Simulation summary

According to PET-OMat-S (machine-learned potential), ZnAl in Fd-3m, No. 227 has a formation energy per atom of 0.15 eV/atom.

According to RPBE, CsCl-type RbI (biaxial ε∥ = -2%, (001) plane) has an atomic volume of 48.9 Å³/atom. When unstrained RbI (Fm-3m) is measured, the volume is 49.47 Å³/atom (diffraction).